DFT results

crystal & symmetry & case & method & remark & result & expt. \\
\hline
Cu$_2$HgS$_2$Te$_2$Zr & C2 & uniaxial ε_[001] = -2.25%, ε$_⊥$ = 0 & revPBE0 & - & calculated energy gap 1.68 eV & - \\
NbO$_7$Y$_3$ & Pnma & - & hybrid DFT (HSE06) & - & formation enthalpy -3.49 eV/atom & - \\
Y3C2 & R-3m & at 0.5 GPa & DFT (r2SCAN) & - & unit cell dimension a 3.624 Å; c 28.06 Å; density 4.538 g/cm³; average nearest-neighbor distance 2.431 Å; minimum first-shell coordination distance d$_{min}$ of C 2.382 Å; longest C bond length in the first coordination shell 2.630 Å & - \\
K2CdGeSe3S & Cmc21 & - & TASK & - & calculated energy gap 2.95 eV & - \\
Cs2KCoF6 & Fm-3m & - & DFT (LDA) & - & DOS within ~0.2 eV of E$_F$ 0.827 states/eV per atom; spin polarisation of the electronic states near the Fermi level -99.92 %; highest spin magnetic moment among all atomic sites 3.083 μ_B & - \\
fergusonite NbO$_4$Y & C2/c & - & TASK & - & calculated minimum direct band gap 4.832 eV & band gap = 4.4 eV (transmittance) \\
NNa$_3$ & Pm$\bar{3}$m & - & WC & - & compression modulus 25 GPa & - \\
K2NiF4-type Ca$_2$GeO$_4$ & - & biaxially strained by +1.5% in the (100) plane & CHGNet 0.3.0 (machine-learned potential) & - & cell volume per atom 12.3 Å³ per atom & unstrained Ca2GeO4 (Pnma): volume = 14.46 Å³/atom (295 K, diffraction) \\
Se$_3$SnTeTi & Cm & - & DFT (LDA) & - & DOS within ~0.2 eV of E$_F$ 0.247 states/eV per atom & - \\
CaLiSeF & P4/nmm & - & DFT (r2SCAN) & - & electron effective mass 0.45 mₑ & - \\
LuMn$_2$Sn$_2$ & I4/mmm & biaxially strained by -3% in the (100) plane & PBEsol+DMFT & not the ground state & calculated energy gap 0.00 eV & - \\
MoTa2Nb4 & C2/m & at 9 GPa & DFT-PBEsol & - & cell volume per atom 16.5 Å³ per atom & - \\
Fe$_7$Ge & Fm$\bar{3}$m & - & DFT-PBEsol & - & total magnetic moment per atom 2.02 Bohr magnetons per atom & - \\
AsIn$_3$Se$_4$Zn & P1 & - & hybrid DFT (HSE06) & - & cell volume per atom 28.2 Å³ per atom & - \\
AlGd$_3$O & P$\bar{4}$m2 & under 1.5 GPa pressure & hybrid DFT (HSE06) & - & calculated energy gap 0.00 eV & - \\
CaGa$_2$GeO$_6$ & R$\bar{3}$ & - & AK13 & - & calculated minimum direct band gap 5.416 eV & - \\
C$_2$H$_6$Zn & P2$_1$/c & under 2 GPa pressure & r²SCAN+D3(BJ) & - & cell volume per atom 8.0 Å³ per atom & C2H6Zn (P21/c) at ambient pressure: volume = 10.61 Å³/atom (150 K, diffraction) \\
AgLiNi$_2$Sc$_4$ & R$\bar{3}$m & - & hybrid DFT (HSE06) & - & formation enthalpy -0.26 eV/atom & - \\
ordered LaAs$_{0.5}$Sb$_{0.5}$ & Fd$\bar{3}$m & - & hybrid DFT (HSE06) & doubtful: it includes the strain energy of another functional's geometry & formation enthalpy -1.66 eV/atom & - \\
CIn$_2$La$_6$ & Fm$\bar{3}$m & under 3 GPa pressure & optPBE-vdW & - & DOS within ~0.2 eV of E$_F$ 1.023 states/eV per atom & - \\
M-Nb2O5 & I4/mmm & -2% uniaxial strain along [110] & hybrid DFT (HSE06) & - & calculated minimum direct band gap 3.299 eV; strain energy E$_s$ 5.435 meV/atom; σ (uniaxial, tension positive) -6.330 GPa & unstrained Nb2O5 (orthorhombic T-phase, Pbam): band gap = 3.42 eV (powder, UV-vis spectroscopy) \\
MoZn & I4/mmm & biaxially strained by -1% in the (100) plane & PET-OMAD-S (machine-learned potential) & - & strain energy E$_s$ 2.933 meV/atom; average in-plane stress (tensile positive) -3.288 GPa & - \\
GaAlBi2 & Pmm2 & - & DFT (LDA) & doubtful: it includes the strain energy of another functional's geometry & formation enthalpy 0.07 eV/atom & - \\
ScWCo & Imma & - & MACE-MPA-0 (machine-learned potential) & - & formation enthalpy -0.08 eV/atom & - \\
LaAlSe2 & Cm & at 1.5 GPa & r²SCAN0 & - & median energy of optical transitions 5.263 eV & - \\
ClCoFeP & Pmm2 & - & r²SCAN+rVV10 & - & density 4.702 g/cm³; average nearest-neighbor distance 2.159 Å; unit cell dimension a 3.542 Å; lattice parameter b 3.598 Å; c 5.020 Å; mean distance d$_{avg}$ of the 4 nearest atoms from the Cl site 2.205 Å & - \\
N$_8$Ti$_3$Y$_5$ & R$\bar{3}$m & uniaxial ε_[1$\bar{1}$00] = +1.6%, ε$_⊥$ = 0 & DFT (LDA) & - & DOS within ~0.4 eV of E$_F$ 0.289 states/eV per atom & - \\
Br$_2$I$_2$PbRb$_2$ & I4/mmm & - & PET-OMAD-S (machine-learned potential) & without LO-TO splitting & top zone-centre optical mode 116 1/cm & - \\
Sr4Zn & I4/mmm & +2.4% biaxial strain in the (100) plane, other dimensions held & DFT (LDA) & - & DOS within ~0.2 eV of E$_F$ 0.766 states/eV per atom; strain energy E$_s$ 8.370 meV/atom; average in-plane stress (tensile positive) 1.477 GPa & - \\
CoMo$_3$Ni$_2$Si$_3$ & P3m1 & - & DFT (r2SCAN) & doubtful & DOS within ~0.2 eV of E$_F$ 0.619 states/eV per atom & - \\
cotunnite-type SnCl2 & Pnma & started as P21/c & rev-vdW-DF2 & - & ΔE (vs. Pnma phase) -0.01 meV/atom & - \\
AsBiLi$_6$ & P$\bar{6}$m2 & - & WC & - & compression modulus 29 GPa & - \\